{"compound": "HgTe (mercury(II) telluride)", "space_group": "P3₂21, trigonal", "system": "at 0.5 GPa", "lab value": "HgTe (zincblende, F-43m) at ambient pressure: band gap = 0.0 eV (298 K, zero-gap, direct)", "method": "PBEsol", "theoretical VBM–CBM gap [eV]": 0.35}
{"compound": "ZrSiC₂", "space_group": "Cm, monoclinic", "method": "HSE06@PBE", "theoretical VBM–CBM gap [eV]": 0.93}
{"compound": "SbO₂ (antimony dioxide)", "space_group": "I4₁/amd, tetragonal", "lab value": "SbO2 (Pna21): band gap = 3.26 eV (powder, UV-vis absorption at room temperature)", "method": "HSEsol", "theoretical VBM–CBM gap [eV]": 0.00}
{"compound": "S (elemental sulfur)", "space_group": "P3₁21, trigonal", "lab value": "S (Fddd): band gap = 2.6 eV (300 K)", "method": "PBE+D3(BJ)", "theoretical VBM–CBM gap [eV]": 1.69}
{"compound": "Hf3Al3C5", "space_group": "P63/mmc", "system": "-1% biaxial strain in the (0001) plane", "method": "optB88-vdW", "theoretical VBM–CBM gap [eV]": 0.00}
{"compound": "Cd3Zn3S4Se2", "space_group": "P3m1", "method": "PBE+D3", "theoretical VBM–CBM gap [eV]": 0.67}
{"compound": "InGaN2", "space_group": "P3m1", "system": "-1.2% biaxial strain in the (0001) plane", "lab value": "In0.5Ga0.5N (alloy, wurtzite, P63mc): band gap = 1.75 eV (film, 295 K, optical absorption)", "method": "HSE06@PBE", "theoretical VBM–CBM gap [eV]": 1.23}
{"compound": "Al₃B₃N₅P", "space_group": "Cm, monoclinic", "method": "HSE06@PBE", "theoretical VBM–CBM gap [eV]": 1.77}
{"compound": "TaSnMo₂Se₈", "space_group": "P6̄m2, hexagonal", "method": "rVV10", "theoretical VBM–CBM gap [eV]": 0.00}
{"compound": "In₉Ga₃Se₆TeS₅", "space_group": "P31m, trigonal", "system": "-3% biaxial strain in the (0001) plane, other dimensions held", "method": "PBE+D3(BJ)", "theoretical VBM–CBM gap [eV]": 1.05}
{"compound": "Mg₂Si (dimagnesium silicide)", "space_group": "Fm3̄m, cubic", "lab value": "band gap = 0.78 eV (0 K)", "method": "HSE03", "theoretical VBM–CBM gap [eV]": 0.45}
{"compound": "Y", "space_group": "P63/mmc", "system": "at 6 GPa", "lab value": "Y (phase not stated) at ambient pressure: band gap = 0 eV (metallic, no gap)", "method": "SCAN", "theoretical VBM–CBM gap [eV]": 0.00}